Computed values

SiGeO4 [P21], -1.5% biaxial strain in the (001) plane
functional: PBE
calculated band gap: 4.32 eV

ordered Hf₀.₅Ti₀.₅O₂ [No. 65]
functional: PBE
formation energy: -3.26 eV per atom
measured: HfTiO4 (orthorhombic alpha-PbO2 type, disordered, Pbcn): formation enthalpy = -2034 kJ/mol (powder, 298 K, oxide-melt solution calorimetry with tabulated oxide enthalpies)

ordered CsBr₀.₅I₀.₅ [No. 123], (001) in-plane biaxial strain of -1%
functional: MACE-MPA-0 (machine-learned potential)
volume: 45.6 Å³ per atom

LaFe₂AsN [No. 63]
functional: MACE-MPA-0 (machine-learned potential)
volume: 14.5 Å³ per atom

CsYCdSe₃ [No. 63], [010]–[001] shear strain: +2.4%
functional: PBEsol
mean distance to the nearest neighbour: 2.815 Å
shortest distance from Cd to its first shell of neighbours: 2.587 Å
longest distance from Cd to its first shell of neighbours: 2.660 Å

PbC₃ [No. 115]
functional: PBEsol
volume: 11.8 Å³ per atom

ordered NiGe₀.₅Si₀.₅ [No. 11], +2.4% (001) biaxial strain, out-of-plane dimension fixed
functional: LDA
density of states within about 0.2 eV of the Fermi level: 0.279 states/eV per atom

W₂MoS₅Se, atomically thin sheet
functional: PBE
remark: doubtful
electron affinity: 4.10 eV

ordered ZnSe₀.₂Te₀.₈ [No. 160]
functional: PBEsol
hole mass (harmonic mean over directions): 0.190 m_e

ordered Cd₀.₅Zn₀.₅S [No. 160], -3% (0001) biaxial strain, out-of-plane dimension fixed
functional: HSE06@PBE
calculated smallest direct gap: 2.335 eV

ordered W₀.₅Mo₀.₅O₃ [No. 4], (001) in-plane biaxial strain of +0.8%
functional: PBEsol
volume: 14.0 Å³ per atom

ordered In₀.₅Ga₀.₅Se [No. 123], (001) in-plane biaxial strain of +4.5%
functional: PBEsol
strain normal to the (001) plane: -3.246 %

Ti3WIrCu5 [Amm2]
functional: r2SCAN
lattice constant a: 4.398 Å
lattice constant b: 4.383 Å
lattice constant c: 14.24 Å
density: 10.13 g/cm³
mean distance to the nearest neighbour: 2.576 Å
shortest distance from Cu to its first shell of neighbours: 2.505 Å

ordered Sn₀.₅Ge₀.₅Bi₂Se₄, atomically thin sheet, +1% in-plane biaxial strain
functional: vdW-DF-cx
calculated band gap: 0.00 eV

TiBiAl₂O₆ [No. 123]
functional: PBEsol
formation energy: -2.25 eV per atom

rock-salt titanium(III) nitride [No. 225]
functional: PET-OMAD-S (machine-learned potential)
remark: without LO-TO splitting
highest zone-center phonon: 535 cm⁻¹

MgAl₃B₈ [No. 47]
functional: PBEsol
lattice constant a: 3.271 Å
lattice constant b: 5.225 Å
lattice constant c: 6.036 Å
density: 3.086 g/cm³
mean distance to the nearest neighbour: 1.945 Å

NiAgAl2 [R3m]
functional: EAM (force field)
remark: doubtful: it relaxed to a cell whose proportions differ from the given one's by over 8%
elastic constant C44: 32.56 GPa
Poisson's ratio (Hill average): 0.348
longitudinal speed of sound in a polycrystal: 5.127 km/s
transverse speed of sound in a polycrystal: 2.475 km/s
elastic Debye temperature: 332.2 K

GaInBN₃ [No. 156]
functional: PBE
calculated band gap: 0.76 eV

ordered In₀.₅Ga₀.₅P₀.₅As₀.₅ [No. 160]
functional: PBE+D3(BJ)
calculated smallest direct gap: 0.336 eV

TaCrMoC3 [P3m1]
functional: PBE
volume: 10.2 Å³ per atom

ordered Sc₀.₈Al₀.₂N [No. 166]
functional: SevenNet-0+D3(BJ) (machine-learned potential)
formation energy: -1.95 eV per atom

lutetium(III) fluoride [No. 164]
functional: PBE
volume: 13.8 Å³ per atom

tetragonal Cs₂AgF₄
functional: PBEsol
remark: doubtful: it includes the strain energy of another functional's geometry
formation energy: -2.10 eV per atom

palladium ditelluride [No. 205]
functional: LDA
lowest optical phonon at the zone centre (negative if imaginary): 62.18 cm⁻¹

ordered Ga₀.₂₅Al₀.₇₅N [No. 215], (001) in-plane biaxial strain of -2%
functional: GW (G₀W₀@PBE)
calculated smallest direct gap: 4.601 eV
measured: Ga0.25Al0.75N (alloy, wurtzite, P63mc): band gap = 5.25 eV (film, 300 K, deep-UV photoluminescence)

Ta2S5 [I4/mmm]
functional: MACE-MPA-0 (machine-learned potential)
bulk modulus: 62 GPa

barium hafnium sulfide [No. 99]
functional: PBEsol
density: 5.675 g/cm³
mean distance to the nearest neighbour: 2.664 Å
lattice constant a: 4.940 Å
lattice constant c: 4.941 Å
mean distance from the Ba site to its 4 nearest neighbours: 3.472 Å

Mg₄CuO₅ [No. 139], (001) in-plane biaxial strain of -1%
functional: PBEsol
lattice constant a: 2.943 Å
lattice constant c: 21.20 Å
density: 4.354 g/cm³
mean distance to the nearest neighbour: 2.081 Å
shortest distance from O to its first shell of neighbours: 2.081 Å
longest distance from O to its first shell of neighbours: 2.146 Å

Ge2SSe3 [C2]
functional: PBE+D3
remark: doubtful: it includes the strain energy of another functional's geometry
formation energy: -0.28 eV per atom

RuFe₃C₄ [No. 146]
functional: PET-OMat-S (machine-learned potential)
volume: 8.9 Å³ per atom

KLaHf₂O₆ [No. 38], input structure: Amm2 (No. 38)
functional: r2SCAN
calculated smallest direct gap: 4.377 eV